First-principles data

With PBEsol, we obtain for zinc-blende ZnS (F-43m) (at 6 GPa) a one-third of the trace of the high-frequency dielectric tensor of 6.057, a static refractive index n(0) averaged over directions of 2.461 and a birefringence Δn (n_e − n_o) of 0.000. When ZnS (F-43m) at ambient pressure is measured, the refractive index is 2.37 (at 589 nm). When ZnS (wurtzite, P63mc) at ambient pressure is measured, the size of the birefringence is 0.004 (single crystal, at 1400 nm). When ZnS (zincblende, F-43m) at ambient pressure is measured, the electronic permittivity is 5.14.
Calculations on BaTiO3 (Amm2) (+3% biaxial strain in the (001) plane, other dimensions held) with MACE-MPA-0 (machine-learned potential) yield a strain energy of 21.98 meV per atom and a ⟨σ_∥⟩ (tension positive) of 7.938 GPa.
Calculations on Cs2MnP2O7 (Cc) with PBE+U yield a maximum atom-resolved spin moment of 4.620 Bohr magnetons.
Calculations on AlLa₂O₆V (No. 123) with PBEsol yield a mean atomic volume of 11.1 Å³/atom.
With PBE, we obtain for an ultrathin sheet of OPb an IP of 4.51 eV.
With rev-vdW-DF2, we obtain for cubic SrTiO3 (Pm-3m) (at 5 GPa) an average electron effective mass of 0.54 mₑ. Experimentally, SrTiO3 (Pm-3m) has an electron mass of 1.5 mₑ (a cyclotron mass, at a low temperature, by quantum oscillations, on electron-doped single crystals).
Calculations on AsB (No. 216) (using the BP cell parameters) with GLLB-SC yield an average electron effective mass of 0.28 mₑ.
Calculations on GeO₆Ti₂ (No. 5) with PBEsol (remark: doubtful) yield an average electron effective mass of 1.83 mₑ.